Calculated properties

We ran isotropic Eliashberg theory in PBEsol on Co3BeSi4 (R-3m) and found that its isotropic Eliashberg T_c is 0.2 K.
When Be2SiS4 (P2_1, No. 4) is calculated with r²SCAN+rVV10, the net magnetization is 0.00 μB/atom.
We ran r²SCAN+rVV10, from the Fermi surface on Bi2Nd3O2 (I4/mmm, No. 139) and found that its mean plasma energy ħω_p is 3.68 eV.
We ran r²SCAN+U with independent particles and r²SCAN+U's gap, at long wavelengths on CuBa2O3 (Immm, No. 71) and found that its independent-particle birefringence Δn in the long-wavelength limit is 0.772 and its n(0) (IPA) is 2.42.
We ran HSE06 on NbPbTl3O5 (Cm, No. 8) and found that its ion-clamped dielectric constant is 6.58, its wavenumber of the lowest optical phonon at the Γ point is 42 1/cm and its ω_max(Γ) with LO–TO splitting is 696 1/cm.
We ran r2SCAN on Li5Lu3HfPt12Be49Zn2 (Pmm2) and found that its atomic volume is 10.2 Å^3/atom.
We ran HSE06 on Sr3NiO4 (Pnma) and found that its computed E_g^dir is 3.75 eV and its computed E_g^SOC is 3.73 eV.
When Sc2CF2 (P-3m1) is calculated with r2SCAN, the atomic volume is 12.6 Å^3/atom.
When TaAuLi2Te4 (P-42m, No. 111) is calculated with r2SCAN, the G is 6 GPa and the elastic modulus is 16 GPa.
We ran HSE06 on Sc5Cu9Se12 (P31m, No. 157) and found that its computed energy band gap is 0.97 eV.
When Cs6TaVTe8 (Pmn21) is calculated with r²SCAN+rVV10, the ρ is 4.74 g/cm3, the decomposition energy ΔE_d (compound minus competing phases) is 1 meV/atom and the cohesive energy of the solid is 3.39 eV/atom.
When Ti2Cu3Na6GeO12 (Pc, No. 7) is calculated with r²SCAN+U, with HSE06's ε∞, the ω_max(Γ) with LO–TO splitting is 822 1/cm and the birefringence in the static limit is 0.4.
We ran r2SCAN on W2PrSi2C (P4/mmm, No. 123) (remark: 4f moments left out) and found that its net magnetization is 0.00 μB/atom.
As measured, ZnO (P63mc) has a thermal conductivity of 60 W/(m K) (wurtzite, in the basal plane). When wurtzite ZnO (P63mc) (temperature: 300, grain: 20) is calculated with r2SCAN, the lattice thermal conductivity along the most conductive direction at 300 K (BTE, r2SCAN) is 53.39 W/mK, the average lattice thermal conductivity κ_L at 300 K without isotope scattering (Boltzmann transport equation, r2SCAN) is 53.23 W/mK, the four-phonon scattering rate of heat-carrying phonons normalized to their total rate at 300 K (Boltzmann equation, r2SCAN functional) is 14.5 %, the MFP below which phonons contribute 50% of κ_lat at 300 K (r²SCAN, BTE) is 119.1 nm, the κ_L along a at 300 K (BTE, r2SCAN) is 45.36 W/mK and the BTE-calculated b-direction phonon thermal conductivity κ_ph at 300 K in r2SCAN is 45.36 W/mK.
When Y3GeS2 (Immm, No. 71) is calculated with r2SCAN, the net magnetization is 0.00 μB/atom.
We ran r2SCAN on Sc2LiO3 (Immm, No. 71) (spin-orbit: if heavy) and found that its lowest principal value of ρ_e-ph at 300 K from r2SCAN with any correction for spin-orbit interaction is 19.01 μΩ-cm, its ratio of worst-direction to best-direction resistivity in r2SCAN, after any SOC correction is 1.87, its r2SCAN Ziman electron-phonon resistivity at 77 K, SOC-corrected where applicable is 1.30 μΩ-cm, its relative temperature coefficient of the electron-phonon resistivity, d(ln ρ)/dT, at 300 K is 0.455 % per K, its electron Drude lifetime τ_D at T = 300 K from r2SCAN, with spin–orbit correction if any is 10.1 fs and its Drude plasma energy at the r2SCAN level, with any correction for the spin-orbit interaction is 4.32 eV.
We ran Boltzmann equation in PET-MAD, on a structure that the potential relaxed and DFT didn't on LiK2P (R3m, No. 160) (temperature: 300) and found that its wave-like tunneling fraction of κ_L at 300 K from the Boltzmann transport equation with a machine learning potential is 8.96 %, its 4-phonon scattering normalised by total scattering for heat-transporting modes at 300 K (phonon Boltzmann equation, MLFF) is 13.2 %, its Λ at κ_cum/κ_L = 0.5 (MLP-based phonon BTE, 300 K) is 7.6 nm, its MLIP lattice thermal conductivity in the a direction at 300 K from the phonon BTE is 1.61 W/mK, its phononic thermal conductivity κ_ph parallel to the crystallographic b axis at 300 K from the BTE with a machine learning potential (MLP) is 1.61 W/mK and its c-axis κ_lat at 300 K from Boltzmann transport with a machine-learned force field is 1.07 W/mK.
We ran r2SCAN on V2Zr2C3(31-1) (C2/m, No. 12) and found that its work function is 3.84 eV.
We ran PBEsol on Sn5Pt4Sc (P-6m2, No. 187) and found that its net magnetization is 0.00 μB/atom.
In experiments on Sr2Si (Pnma), the formation enthalpy is -119.1 kJ/mol, or -0.4115 eV/atom (powder, 298 K, Knudsen effusion mass spectrometry and weight loss). When orthorhombic Sr2Si is calculated with r2SCAN, the formation enthalpy is -0.46 eV/atom.
When ZrO2 (cubic fluorite, Fm-3m) is measured, the thermal conductivity is 2.09 W/(m K). When ZrO2 (phase not stated) is measured, the thermal conductivity is 0.0209 W/(cm K). We ran r2SCAN on orthorhombic-I ZrO2 (Pbca, No. 61) and found that its κ_L along a at 300 K (BTE, r2SCAN) is 11.76 W/mK, its BTE-calculated b-direction phonon thermal conductivity κ_ph at 300 K in r2SCAN is 9.39 W/mK, its κ_L along c at 300 K (r2SCAN-BTE) is 11.46 W/mK, its MFP below which phonons contribute 50% of κ_lat at 300 K (r²SCAN, BTE) is 46.3 nm, its average lattice thermal conductivity κ_L at 300 K without isotope scattering (Boltzmann transport equation, r2SCAN) is 11.02 W/mK and its four-phonon scattering rate of heat-carrying phonons normalized to their total rate at 300 K (Boltzmann equation, r2SCAN functional) is 2.4 %.
We ran r²SCAN+rVV10 on Cu3K2Se3 (C2/m, No. 12) and found that its ρ is 4.62 g/cm3, its decomposition energy ΔE_d (compound minus competing phases) is 27 meV/atom, its cohesive energy of the solid is 3.49 eV/atom and its density of states at the Fermi energy is 0.40 per eV per atom.
When HgS (phase not stated) is measured, the density is 7.73 g/cm³. When HgS (Pnma) is calculated with r²SCAN+D4, the ρ is 7.75 g/cm3 and the decomposition energy ΔE_d (compound minus competing phases) is 23 meV/atom.
When ZrAlTe (P4/nmm, No. 129) is calculated with r²SCAN, for the best-conducting or the mean polarisation (remark: above a zero of ε1 at 1.52 eV that is too damped to count), the lowest plasmon resonance energy (max-conductivity or avg. polarization) is 17.40 eV.
When TiGa2SrN4(0001) (P3_121, No. 152) is calculated with r2SCAN, the E_surf is 1.50 J/m².
When SOF7B (P3m1, No. 156) is calculated with HSE06+D3, the atomic volume is 19.1 Å^3/atom.
We ran r2SCAN on Ag3GaAl4 (R-3m) and found that its transport spin polarization (negative if minority spins dominate) is 0.00 %, its ħω_p (minimum over directions) is 5.97 eV, its largest plasma energy ħω_p along any direction is 7.93 eV, its resistivity–mean free path product is 10.1 10⁻¹⁶ Ω m², its minimum ρλ over the transport axes is 8.8 10⁻¹⁶ Ω m² and its resistivity times electron mean free path along the axis where the product is largest is 14.4 10⁻¹⁶ Ω m².
When Zr4O5N2 (Cc, No. 9) (temperature: 300) is calculated with Boltzmann equation in PET-MAD, on a structure that the potential relaxed and DFT didn't, the wave-like tunneling fraction of κ_L at 300 K from the Boltzmann transport equation with a machine learning potential is 14.71 %, the 4-phonon scattering normalised by total scattering for heat-transporting modes at 300 K (phonon Boltzmann equation, MLFF) is 2.4 %, the Λ at κ_cum/κ_L = 0.5 (MLP-based phonon BTE, 300 K) is 73.8 nm, the MLIP lattice thermal conductivity in the a direction at 300 K from the phonon BTE is 6.68 W/mK, the phononic thermal conductivity κ_ph parallel to the crystallographic b axis at 300 K from the BTE with a machine learning potential (MLP) is 6.93 W/mK and the c-axis κ_lat at 300 K from Boltzmann transport with a machine-learned force field is 8.02 W/mK.
When AlZrMg2B8 (Pm, No. 6) is calculated with r2SCAN, the atomic volume is 9.5 Å^3/atom.
When VRhO4 (I4_1md, No. 109) is calculated with Meep, on r²SCAN+U with the gap of HSE06, the wire-grid PER at 365 nm is 19.0 dB and the wire grid polarizer transmission (365 nm) is 66 %.
When Hf4AlC2 (Cmcm) is calculated with r2SCAN, the electrical resistivity due to phonon scattering at 300 K in the direction of highest conductivity, calculated with r²SCAN is 20.32 μΩ-cm.
When KAgZnTe2 (Pnma) is calculated with HSE06, the computed E_g^dir is 1.42 eV.